How well do first-principles methods describe Nb2SC MAX phase (P63/mmc)?

Lattice constant c
- calculated, PBEsol: 11.56 Å
- calculated, r2SCAN: 11.54 Å
- experiment: 11.569 Å (293 K, powder XRD)

Band gap
- calculated, rSCAN: 0.00 eV
- calculated, PBE: 0.00 eV
- calculated, optB86b-vdW: 0.00 eV
- calculated, PBE+rVV10L: 0.00 eV
- calculated, r2SCAN: 0.00 eV
- calculated, AM05: 0.00 eV
- calculated, LDA (VWN): 0.00 eV
- calculated, PBEsol: 0.00 eV
- calculated, LDA: 0.00 eV
- calculated, WC: 0.00 eV
- calculated, MS2: 0.00 eV
- calculated, LAK: 0.00 eV
- calculated, r2SCAN+rVV10: 0.00 eV
- calculated, rVV10: 0.00 eV
- experiment: 0 eV (a metal, no gap)

Lattice constant a
- calculated, r2SCAN: 3.323 Å
- calculated, PBEsol: 3.266 Å
- experiment: 3.279 Å (293 K, powder XRD)
- experiment: 3.297 Å (300 K, powder XRD)
- experiment: 3.278 Å (powder XRD)
- experiment: 3.299 Å (293 K, powder XRD)

Superconducting temperature
- calculated, r2SCAN, by McMillan's formula: 12 K
- calculated, isotropic Eliashberg theory in PBEsol: 5 K
- calculated, r2SCAN: 11 K
- calculated, r2SCAN, by Allen and Dynes formula: 13 K
- calculated, anisotropic Eliashberg theory in PBEsol: 5.2 K
- experiment: 5 K (C content 0.8-1)